DFT results

crystal	symmetry	system	functional	remark	result	observed
Ti2FeIr2PdTl2	P-4m2	on the lattice of Ti2FeIr2PdAl2	HSE06	-	density of states N(E) averaged over approximately E_F ± 0.2 eV 0.321 states/eV per atom; spin polarisation of the electronic states near the Fermi level 14.46 %; max. atomic spin moment m_s 2.495 Bohr magnetons	-
ZnAu2SiS4	#7	-	SCAN	doubtful: it includes the strain energy of another functional's geometry	enthalpy of formation -0.5 eV per atom	-
Pd2Sc	#227	-	PBEsol	without LO-TO splitting	highest Γ-point phonon frequency 315 cm⁻¹	-
GaNi2Y	#194	-	PET-OMat-S (machine-learned potential)	-	bulk modulus B 97 GPa	-
ZrP2O6F2	#164	-	r²SCAN+D3(BJ)	-	calculated band gap 4.8 eV	-
In5LiS4Se4	#111	+2% uniaxial strain along [110]	r²SCAN	-	cell parameter a 5.760 Å; c-axis lattice parameter 11.46 Å; density 4.480 g/cm3; mean nearest-neighbor separation 2.503 Å; shortest Li–neighbor distance in the first coordination shell 2.441 Å; distance from Li to its farthest first-shell neighbor 2.445 Å	-
HfNb3O8	#47	-2% uniaxial strain along [100]	r²SCAN	-	density of states N(E) averaged over approximately E_F ± 0.4 eV 0.374 states/eV per atom; E_strain 3.891 meV/atom; uniaxial stress σ (positive in tension) -5.293 GPa	-
HgLi2GeS2Se2	#42	-1% biaxial strain in the (001) plane	HSE06	-	calculated smallest valence-to-conduction band gap at the same k-point 2.208 eV; E_strain 0.932 meV/atom; mean in-plane normal stress in the tension-positive convention -0.660 GPa	-
PbHgBeSe4	#5	-	HSE06	-	calculated band gap 0.8 eV	-
CdGdAsO	#129	-0.8% biaxial strain in the (001) plane	HLE17	-	max. atomic spin moment m_s 6.573 Bohr magnetons	-
SrLi2O2	I41/amd	-	HSE06	-	cell parameter a 5.228 Å; c-axis lattice parameter 9.974 Å; density 3.252 g/cm3; mean nearest-neighbor separation 1.942 Å	-
C12H6Se6	#15	at 6 GPa	r²SCAN+D3(BJ)	-	volume per atom 12 Å³ per atom	C12H6Se6 (C2/c) at ambient pressure: volume 16.01 Å³/atom (295 K, diffraction)
Pd4FeMn3	#123	-	PET-OMat-S (machine-learned potential)	not the ground state	bulk modulus B 119 GPa	-
ordered Ba0.5Ca0.5Mg2P2	#67	-	r²SCAN	-	density 2.896 g/cm3; mean nearest-neighbor separation 2.701 Å; cell parameter a 5.895 Å; b 13.17 Å; c-axis lattice parameter 11.78 Å; average nearest-neighbor distance at the 4-coordinate P site 2.567 Å	-
ordered Ga0.5Al0.5Se	#187	-1% biaxial strain in the (0001) plane	HSE06+D3	-	energy at which optical absorption first reaches 10 per micrometre 3.605 eV; reflectivity R(λ = 589 nm) 20.41 %; n(589 nm) 2.648; k (589 nm) 0.000; n(193 nm) 2.410; k (193 nm) 2.266	-
Cs2RbKCd4Sb4	C2/m	-	PBE0	-	calculated band gap 1.3 eV	-